DFT results

| compound | symmetry | case | functional | remark | result | experiment |
|---|---|---|---|---|---|---|
| bismuth oxide (Bi13O20) | No. 197 | (301) surface plane | r2SCAN meta-GGA | - | specific surface energy 0.49 J/m2 | - |
| barium chromium oxide (Ba2CrO4) | No. 14 | - | HSE06 hybrid DFT | - | cell volume per atom 17.1 A^3/atom | Ba2CrO4 (Pna21): volume = 16.76 Å³/atom (diffraction) |
| Lu3Ni2Ga4 intermetallic | No. 62 | - | r2SCAN meta-GGA | - | crystal density 9.69 g/cm³; energy relative to the most stable decomposition products 27 meV/atom; cohesive energy 4.41 eV/atom; electronic density of states at the Fermi level N(E_F) 0.46 per eV per atom | - |
| thallium magnesium scandium oxide (TlMg8Sc15O32) | No. 166 | non-spin-polarized | r2SCAN0 | - | ΔH_f -3.48 eV/atom | - |
| manganese gallium silicide (MnGaSi) | No. 129 | - | r2SCAN meta-GGA | - | net magnetization 0.75 Bohr magnetons per atom | - |
| VTeSe | No. 160 | - | r2SCAN+rVV10 | - | cell volume per atom 23.0 A^3/atom | - |
| yttrium nickel ruthenium oxide (Y16NiRu15O48) | No. 2 | - | r2SCAN meta-GGA | - | ΔH_f -2.45 eV/atom | - |
| Dy2InTe | P63/mmc | neutral In vacancy | r2SCAN meta-GGA | 4f moments left out | change in net spin moment caused by a single vacancy 0.00 Bohr magnetons | - |
| RhGa15Bi8P8 | C2 | - | r2SCAN+rVV10 | - | ΔH_f -0.17 eV/atom | - |
| tin iridium selenide (SnIrSe) | No. 4 | (100) surface plane | r2SCAN meta-GGA | - | specific surface energy 0.95 J/m2 | - |
| indium gallium aluminum oxide (In28Ga3AlO48) | No. 2 | - | r2SCAN meta-GGA | - | net magnetization 0.00 Bohr magnetons per atom | - |
| titanium iridium nitride (Ti3IrN) | No. 74 | (121) surface plane | DFT (PBEsol) | - | WF 2.90 eV | - |
| bismuth sulfide (Bi5S7) | No. 12 | - | a learned potential, on slabs that it relaxed and DFT didn't | - | area-weighted surface energy of the Wulff shape (MLIP-relaxed slabs, no DFT relaxation) 0.39 J/m2; area fraction of the dominant facet family in the Wulff shape (MLIP-relaxed slabs, no DFT relaxation) 22 %; flatness of the equilibrium crystal shape from slabs relaxed with a machine-learning potential rather than DFT 1.226; Wulff shape elongation (MLIP-relaxed slabs, no DFT relaxation) 1.06; sphericity Ψ of the Wulff construction from slabs optimized with a machine-learned interatomic potential and not with DFT 0.94 | - |
| strontium tin oxide (Sr9Sn3O2) | No. 164 | (11-20) surface plane | r2SCAN meta-GGA | - | specific surface energy 0.57 J/m2 | - |
| NdMg2Ag intermetallic | No. 225 | (210) surface plane | r2SCAN meta-GGA | - | specific surface energy 0.96 J/m2 | - |
| anti-ThCr2Si2-type La2BiO2(103) surface | - | - | r2SCAN meta-GGA | - | r²SCAN adsorption energy E_ads of molecularly adsorbed H2 -0.08 eV | - |